Simulation summary

Compound & Space group & Case & experimental value & Method & Remark & Result \\
\hline
SiTeY₂ & I4₁/amd, No. 141 & temperature: 300, grain: 20 & - & Boltzmann equation in r2SCAN+rVV10 & - & mean relative phonon linewidth at 300 K (BTE, r2SCAN) 0.76 %; coherence fraction κ_C/(κ_P + κ_C) at 300 K from r2SCAN BTE calculations 1.20 % \\
GaP & - & - & highest zone-centre phonon = 367 cm⁻¹ (zinc blende, Raman spectroscopy) & r2SCANh & without LO-TO splitting & top zone-centre optical mode 364 cm-1 \\
chalcopyrite AlLiTe₂ & - & ion: Li, by: vacancy, directions: 1 & - & r2SCAN (on a learned potential's structures, which DFT didn't relax again where its forces were small, with any size correction from that potential's own relaxations) & - & Li vacancy migration barrier along the lowest-energy path 0.29 eV \\
AsInSeZn & R3m, No. 160 & - & - & HSE06 & - & frequency of the highest optical mode at Γ calculated with the HSE06 hybrid functional, neglecting LO–TO splitting 235 cm-1; band strength A of the most intense infrared absorption with the HSE06 hybrid functional 270 km/mol per formula unit; HSE06 total integrated infrared absorption intensity per unit volume 7.63 km/mol per Å³; strongest IR line intensity normalized to the sum of all IR intensities, calculated with HSE06 34 % \\
CaO₆Si₂V & C2/c, No. 15 & - & - & r2SCAN+U & - & atomic volume 11.3 A^3/atom \\
Zn2TiO4 & C2/m & - & - & r2SCAN & - & magnetic moment 0.00 μB per atom \\
CsCl-type MgRh & - & - & - & anisotropic Eliashberg theory in r2SCAN & - & superconducting transition temperature from anisotropic Eliashberg theory in r2SCAN, including any correction for spin-orbit coupling 0.0 K \\
BFeW & Pnma, No. 62 & - & - & r2SCAN+DMFT at 600 K with a fixed double counting & - & DMFT-calculated visible light transmission (VLT) through a 10 nm metal layer 19 %; paramagnetic gap from the DMFT optics calculation 0.0 eV; DMFT optical conductivity integrated up to 0.5 eV, normalized to the band-structure value 78 %; α_DMFT(λ = 5000 nm) 31.3 per μm; reflectivity at 5000 nm (DMFT) 86 %; solar absorptance α_s of a planar surface (DMFT) 40.2 % \\
CoFe₃Ga & R3̄m, No. 166 & - & - & r2SCAN & - & shear modulus 75 GPa; elastic modulus 195 GPa \\
Hg₃Sr₄Tl & I4/mmm, No. 139 & - & - & r2SCAN & - & √⟨v_F²⟩ 6.35 10⁵ m/s; a-axis plasma energy ħω_p 4.30 eV; ω_p (E ∥ b) 4.30 eV; c-axis plasma frequency 4.16 eV \\
AuCdPr(112̄1) surface & P6̄2m, No. 189 & - & - & r2SCAN & - & surface energy σ 0.95 J/m^2 \\
AuHgMg₄ & Pmc2₁, No. 26 & - & - & r2SCAN & - & formation enthalpy -0.38 eV per atom \\
alpha-C₃Mg₂(001) surface & - & - & - & r2SCAN & - & surface energy σ 1.15 J/m^2 \\
AsSe₂ & C2, No. 5 & - & - & r2SCAN & - & formation enthalpy -0.10 eV per atom \\
Ga2TiO5 & Cmcm & - & - & an independent-particle absorption spectrum (r2SCAN+rVV10, shifted to HSE06's gap) & - & calculated blueshift of the optical absorption onset from the electronic band gap 0.40 eV; birefringence at 589 nm 0.054; n(589 nm) 2.05 \\
double perovskite NbO₆ScSr₂(001) surface & P2₁/c, No. 14 & - & - & r2SCAN+rVV10 & - & surface energy σ 1.44 J/m^2 \\
I₂Te₂Th & C2/m, No. 12 & gap: HSE06, wavelength: 589, thickness: 500 & - & HSE06 (with r2SCAN's spin-orbit coupling added) & - & calculated band gap with SOC 1.15 eV; calculated E_g^dir − E_g (with SOC) 0.06 eV \\
La₅Sn₄ & Cmce, No. 64 & - & - & r2SCAN & - & shear modulus 19 GPa; elastic modulus 50 GPa \\
HgAl2S4 & I-4 & - & - & r2SCAN & - & magnetic moment 0.00 μB per atom \\
CaPbGeO5 & C2/c & - & - & r2SCAN & - & magnetic moment 0.00 μB per atom \\
Ag₃O₄Sr & Pm3̄n, No. 223 & - & - & r2SCAN & - & formation enthalpy -0.98 eV per atom \\
AgPd₃S₄(101) surface & P4₂/m, No. 84 & - & - & r2SCAN+rVV10 & - & surface energy σ 1.00 J/m^2 \\
CsV3O8 & P21/m & - & - & r2SCAN+rVV10 & - & formation enthalpy -2.59 eV per atom \\
La4Al3O10 & I4/mmm & - & - & r2SCAN & - & polarization-dependent reflectance difference (633 nm) 6 points; ⟨ε_2^inter⟩ (λ = 800–2500 nm) 1.8; spectrally averaged (700–1350 nm) volume-normalised absorption of a small nanosphere in water 6.7 μm² per μm³; spectrally averaged (400–700 nm) volume-normalised absorption of a small nanosphere in water 5.6 μm² per μm³ \\
Al₄Co₂Mn & P4/mmm, No. 123 & - & - & r2SCAN & - & crystal density 4.98 g cm⁻³; energy relative to competing phases 67 meV atom⁻¹; cohesion energy 4.23 eV per atom; DOS at E_F 0.39 per eV per atom \\
ordered PbSe₀.₂₅S₀.₇₅ & R3̄m, No. 166 & - & - & r2SCAN+rVV10 & - & shear modulus 32 GPa; elastic modulus 82 GPa \\
ordered Mg₀.₄Cd₀.₂Zn₀.₄Se & I4̄m2, No. 119 & - & - & r2SCAN & - & crystal density 4.51 g cm⁻³; energy relative to competing phases 15 meV atom⁻¹; cohesion energy 3.08 eV per atom \\
NaCl-type SeZr & - & - & - & r2SCAN+rVV10 & - & K_0 120 GPa \\
Zr3TiN4 & Pm-3m & - & - & r2SCAN & - & formation enthalpy -1.89 eV per atom \\
SbSn₅Te₄ & I4/mmm, No. 139 & - & - & r2SCAN & - & atomic volume 31.5 A^3/atom \\
Hf3Pd4 & R-3 & - & - & r2SCAN & - & formation enthalpy -0.73 eV per atom \\
GdLa₂Si₂ & P4/mbm, No. 127 & - & - & r2SCAN, with independent particles & - & thin-film extinction coefficient (k) at λ = 365 nm 2.22; film refractive index at 365 nm 2.34 \\